Compound	Space group	System	Functional	Remark	Result	experiment
triclinic C₁₀H₂₄Cu₂N₄O₈	P1̄	at a pressure of 2 GPa	PBEsol+DMFT	not the ground state	largest screened d-shell local moment in the paramagnetic phase 0.817 Bohr magnetons; largest instantaneous d-shell magnetic moment 0.919 Bohr magnetons	-
orthorhombic Ba₂Tl₂O₅	Ima2	-	r²SCAN	-	volume 18.3 Å3/atom	Ba2Tl2O5 (Pnma): volume = 18.17 Å³/atom (diffraction)
triclinic Pb₄Cu₄TeSSe₄	P1̄	+2.4% biaxial strain parallel to (100)	B3LYP	-	calculated band gap 1.10 eV	-
monoclinic Pt₂Ni	C2/m	-	r²SCAN	-	magnetic moment per atom 0.54 Bohr magnetons per atom	-
CrHfPt6	P4/mmm	-	PET-OMat-S (machine-learned potential)	-	formation energy from the elements -0.67 eV atom⁻¹	-
monoclinic Rb₂CaMn₂Te₄	C2/m	with the lattice vectors of Cs₂CaMn₂Te₄	PBEsol	-	largest atomic spin magnetic moment 3.962 Bohr magnetons	-
C14H12N2S4	P-1	-	HSE06+D3(BJ)	-	calculated band gap 1.58 eV	-
C30H36Br2N2O4	P-1	-	HISS	doubtful	electron effective mass m* 4.72 m_e	-